Task: estimate the DFT-r2SCAN result for a substitutional chlorine impurity at the oxygen site (ClO) in Ni3O4 (I41/amd, tetragonal) (1 in every 16 substituted).
Answer: density of states within about 0.4 eV of the Fermi level 0.428 states/eV per atom, spin polarisation near the Fermi level 58.04 %, net spin moment of the cell 9.974 μB and largest spin moment on one atom 1.662 μB

Q: What does DFT-PBEsol give for the (100) surface of CuV2O6 (copper metavanadate) (P-1, triclinic) (slab thickness = 6.9 Å)?
A: The surface energy is 0.34 J/m².

Q: What does DFT (LDA) give for silicon-I(110) (d_slab = 11.5 Å, hydrogen termination)?
A: The electron affinity is 3.93 eV.

Task: estimate the DFT-r2SCAN result for PdNi5(001) (P2/m, monoclinic) (slab thickness = 12.2 Å).
Answer: net magnetic moment 0.70 μB per atom

Q: What does DFT-r2SCAN give for a neutral hydrogen interstitial defect (H_i) in face-centered cubic titanium (cell size N_atoms = 36)?
A: The density of states within about 0.4 eV of the Fermi level is 1.503 states/eV per atom.

Task: estimate the PBE0@PBE result for HfOS (hafnium oxysulfide) (P213, cubic).
Answer: calculated band gap 4.80 eV

Task: estimate the MACE-MPA-0 (machine-learned potential) result for InGaO3(0001) (R-3, rhombohedral) (slab thickness = 4.8 Å).
Answer: surface energy 1.26 J/m²

Q: What does HSE06@PBE give for ordered Cs0.5Na0.5Cl(11-20) (R-3m, rhombohedral) (slab thickness = 4.4 Å)?
A: The calculated band gap is 5.74 eV.

Q: What does DFT-PBE give for a neutral Si vacancy (next to 4 Si) in SnSi3 (P-4m2) (32-atom cell)?
A: The mean outward shift of the defect site's first shell of neighbours is -0.361 Å and the largest shift of a host atom is 0.425 Å.

Task: estimate the DFT-HSE06 result for zinc blende ZnSe(110) (F-43m, cubic) (slab thickness = 12.0 Å).
Answer: ionization potential 6.30 eV
In the lab, it shows an ionisation energy of 6.82 eV ((110) face, photothreshold).

Q: What does DFT-PBE give for Zn3SO2 (Cmc21)?
A: The volume is 14.6 Å³ per atom.

Task: estimate the DFT-PBE result for the (11-20) surface of HfNbCN (R3m) (9.6 Å film).
Answer: work function 3.33 eV

Q: What does DFT-PBEsol give for NiFe(100) (C2, monoclinic) (slab thickness = 8.1 Å)?
A: The net magnetic moment is 1.67 μB per atom.

Task: estimate the r²SCAN+D3(BJ) result for a two-dimensional structure of VF4 (vanadium tetrafluoride) (P21/c, monoclinic) (number of layers: 1).
Answer: electron affinity 7.08 eV

Q: What does DFT (LDA) give for a substitutional gallium impurity at the silicon site (GaSi) (site 1 of 2) in 6R-calcium disilicide (1 in every 16 substituted)?
A: The density of states within about 0.4 eV of the Fermi level is 0.178 states/eV per atom.

Task: estimate the DFT-r2SCAN result for a substitutional zinc impurity at the aluminum site (ZnAl) in ScAl (R-3m, rhombohedral) (1-in-16 doping, with +4.5% equibiaxial strain parallel to (111)).
Answer: substitution energy 0.05 eV

Q: What does DFT-PBEsol give for a neutral missing oxygen atom (VO) (site 3 of 3) in GeSi2O6 (C2, monoclinic) (cell size N_atoms = 36)?
A: The mean outward shift of the defect site's first shell of neighbours is -0.315 Å and the largest shift of a host atom is 0.526 Å.

Task: estimate the HSE06@PBE result for monoclinic zirconia(010) (slab thickness = 5.2 Å).
Answer: calculated smallest direct gap 3.693 eV
In the lab, bulk ZrO2 (monoclinic, P21/c) shows a smallest direct gap of 5.3 eV (electron energy loss spectroscopy).

Q: What does DFT-PBE give for trigonal tellurium(0001) (slab thickness = 15.9 Å)?
A: The surface energy is 0.35 J/m².

Task: estimate the DFT-PBE result for Fe4Co (I4/m, tetragonal).
Answer: net magnetic moment 2.34 μB per atom

Task: estimate the DFT (LDA) result for Si2CGe(010) (Cm, monoclinic) (slab thickness = 3.4 Å).
Answer: calculated smallest direct gap 1.031 eV

Q: What does DFT-PBEsol give for the (001) surface of low cristobalite (silica) (slab thickness = 7.0 Å)?
A: The electron affinity is 4.57 eV.
As measured, SiO2 (amorphous) has an electron affinity of 0.9 eV (298 K).

Q: What does DFT-PBEsol give for a neutral In vacancy in double perovskite Cs2AgInBr6 (Fm-3m) (40-atom cell) (remark: doubtful: the moment doesn't fit the electron count, so bands are partly filled on this k-mesh)?
A: The net spin moment of the cell is 1.749 μB and the largest spin moment on one atom is 0.127 μB.

Q: What does DFT-PBEsol give for LiBaGaP2(100) (I-4m2, tetragonal) (slab thickness = 7.9 Å)?
A: The ionization potential is 3.81 eV.

Task: estimate the PBEsol+U result for Hf2TiSiO8 (I-4m2, tetragonal).
Answer: calculated band gap 4.16 eV

Task: estimate the WC result for the (110) surface of ZrSiO4 (I41/amd) (9.4 Å film) (remark: doubtful: it includes the strain energy of another functional's geometry).
Answer: surface energy 1.26 J/m²

Q: What does MACE-MPA-0 (machine-learned potential) give for the (100) surface of EuPd2Si2 (I4/mmm) (4.2 Å film)?
A: The surface energy is 1.05 J/m².

Task: estimate the DFT-PBEsol result for a substitutional magnesium impurity at the lithium site (MgLi) in LiInO2 (lithium indium oxide) (I41/amd, tetragonal) (with 10% magnesium).
Answer: calculated widest gap near the Fermi level 1.719 eV and calculated gap between filled and empty levels 0.000 eV
Measurements on undoped LiInO2 (tetragonal, I41/amd) find a band gap of 4.0 eV (powder, UV-vis diffuse reflectance).

Q: What does DFT-PBE give for a two-dimensional structure of ordered GeTe0.75Se0.25 (remark: doubtful: the k-mesh, or the interpolation on it, may be too coarse)?
A: The lattice constant a is 8.366 Å, the lattice constant b is 8.717 Å and the height between the outermost atoms is 3.078 Å.

Task: estimate the DFT-r2SCAN result for Ti3V2Si3 (P63/mcm, hexagonal).
Answer: volume 14.3 Å³ per atom

Q: What does DFT-PBEsol give for a neutral missing sulfur atom (VS) (3-fold site) in a sheet of NiGa2S4 (nickel gallium sulfide) (28-atom cell, chemical potentials of the pure elements) (remark: doubtful)?
A: The formation energy is 2.25 eV.

Task: estimate the DFT-PBEsol result for ordered GaTe0.5Se0.5(11-20) (R-3m, rhombohedral) (slab thickness = 7.9 Å).
Answer: calculated band gap 0.00 eV
Experimentally, GaTe0.5Se0.5 (alloy, monoclinic, C2/m) has a band gap of 1.8 eV (nanostructure, photoluminescence).